Calculated properties

ordered K1.5Na0.5Se (P-4m2)
functional: SevenNet-0 (machine-learned potential)
atomic volume: 36 Å³/atom

TiTaGaC (P-3m1)
functional: RPA@r2SCAN
ΔEf: -0.7 eV atom⁻¹

RuB (P63/mmc)
functional: DFT (PBEsol)
density of states within about 0.2 eV of the Fermi energy: 0.248 states/eV per atom
Fermi-surface average of vF: 6.837 10⁵ m/s
Drude plasma energy ħω_p averaged over directions: 5.637 eV
intraband plasma energy for polarisation parallel to the basal plane: 6.605 eV
unscreened plasma frequency along c: 2.842 eV
⟨ρλ⟩ (orientational average): 11.04 10⁻¹⁶ Ω m²

Na2ZnSnSTe3 (Cm)
functional: DFT (PBEsol)
remark: without LO-TO splitting
top zone-centre optical mode: 298 1/cm

Cs3TeO4F (P-43m)
functional: r2SCAN+D4
ΔEf: -1.8 eV atom⁻¹

ZrSiC2 (P3m1)
functional: DSH
computed band-gap energy: 1.4 eV

BaMg4Ga2Si (P4/mmm)
functional: DFT (PBEsol)
elastic modulus C33: 88.35 GPa
elastic modulus C44: 38.07 GPa
VRH Poisson's ratio: 0.206
polycrystalline longitudinal sound velocity: 5.064 km s⁻¹
polycrystalline transverse sound velocity: 3.080 km s⁻¹
Debye temperature from elastic constants: 354.1 K

SnKH (Ama2)
functional: hybrid DFT (HSE06)
computed smallest direct gap: 0.979 eV

YTeF (C2/m)
functional: hybrid DFT (HSE06)
atomic volume: 24 Å³/atom

HfIr3 (Pm-3m)
functional: SOGGA
remark: without LO-TO splitting
top zone-centre optical mode: 184 1/cm

Ir3In (Pm-3m), on the lattice of Pt3In
functional: SG4
lowest zone-center optical phonon frequency (negative if imaginary): 82.62 1/cm

InSb-I, +3% biaxial strain in the (001) plane
functional: DFT (PBEsol)
atomic volume: 36 Å³/atom
measured: unstrained InSb (F-43m): volume = 33.98 Å³/atom (diffraction)